Computed values

compound, symmetry, case, functional, remark, result, measured
Sr2NbZrO6, P4/mmm, -, MACE-MPA-0 (machine-learned potential), -, formation enthalpy -3.11 eV per atom, -
GaAlO3, R3c, (0001) in-plane biaxial strain of +0.8%, PBE, -, "direction-averaged hole mass m_h (harmonic mean) 1.592 m_e; strain energy per atom 1.644 meV/atom; average in-plane normal stress (+ tensile, − compressive) 3.817 GPa", -
CsPbClBr2, P4/mmm, -, LDA, -, electron band mass 0.17 m_e, -
Br2Cl3F3, Cm, "+2.25% biaxial strain in the (001) plane, other dimensions held", LDA, doubtful: it relaxed to a cell whose proportions differ from the given one's by over 8%, "direction-averaged hole mass m_h (harmonic mean) 2.106 m_e; strain energy per atom 2.068 meV/atom; average in-plane normal stress (+ tensile, − compressive) 0.691 GPa", -
PbV2P4O14, P-1, -, PBE, -, calculated density 4.027 g/cm^3; ⟨d_NN⟩ 1.624 angstrom; a-axis length 4.877 angstrom; lattice parameter b 7.163 angstrom; c 8.059 angstrom; mean distance d_avg of the 6 nearest atoms from the Pb site 2.666 angstrom, "a = 4.804, b = 7.113, c = 7.898 Å (single crystal, single-crystal X-ray diffraction, on the paper's own axes)"
IrRhAl2, P4/mmm, (001) in-plane biaxial strain of +1%, LDA, -, lowest Γ-point phonon frequency excluding acoustic modes (imaginary reported as negative) 123.5 cm-1, -
LaAuAl3, I4mm, -, AM05, -, density of states within about 0.2 eV of the Fermi energy 0.257 states/eV per atom, -
InScO3, P63/mmc, (0001) in-plane biaxial strain of +1%, PBEsol, -, ε_zz (z normal to the (0001) plane) -0.754 %, -